DFT results

AuLi2AsO4 in P-42m by DFT-r2SCAN => calculated Eg^dir 0.750 eV
GeSSe in P3m1 by PBE+D3(BJ) => arithmetic mean of the Voigt and Reuss shear moduli 22.61 GPa, Young's modulus (Voigt–Reuss–Hill average) 56.90 GPa, C12 42.24 GPa, C13 15.97 GPa, C33 32.65 GPa, C44 11.02 GPa
CoCuAl in F-43m, +1% biaxial strain in the (111) plane by PW91 => total magnetic moment per atom 0.29 Bohr magnetons per atom
GeSi3O8 in Immm, +3% biaxial strain in the (010) plane, other dimensions held by DFT-r2SCAN (remark: without LO-TO splitting) => ω_max(Γ) 871 cm^-1
TiZrSi2O8 in I-4, fixed HfZrSi2O8 cell by DFT-PBE => calculated bandgap energy 2.29 eV
Cu2In2S3Se in C2 by SevenNet-l3i5 (machine-learned potential) => arithmetic mean of the Voigt and Reuss shear moduli 20.26 GPa, Young's modulus (Voigt–Reuss–Hill average) 54.79 GPa, Poisson's ratio from the Hill-averaged bulk and shear moduli 0.352, isotropic aggregate VP 4.262 km s⁻¹, vt (polycrystal) 2.036 km s⁻¹, elastic Debye temperature θD 241.2 K
CSiO4 in F-43m by DFT-PBE => electron band mass 0.62 m_0
MgZnSn2O6 in R3, +2.4% biaxial strain in the (0001) plane, other dimensions held by rigid-ion Morse (force field) => E_strain 15.41 meV per atom, avg. in-plane stress (+ = tension) 8.553 GPa
ordered Ge0.875Si0.125 in P3m1 by DFT-PBE => calculated bandgap energy 0.00 eV
SiO2 in P6_222 by DFT-PBE => calculated Eg^dir 5.697 eV; vs measured: SiO2 (P42/mnm): optical gap = 8.75 eV (single crystal, 290 K, optical absorption threshold)
CaCdBr4 in P2/m, +3% uniaxial strain along [001], other dimensions held by DFT (LDA) => calculated Eg^dir 2.654 eV
Ba2RuPbO6 in P4/mmm, ε_[100] = +3.6%, uniaxial by SevenNet-0 (machine-learned potential) => E_strain 8.446 meV per atom, tension-positive uniaxial stress 4.801 GPa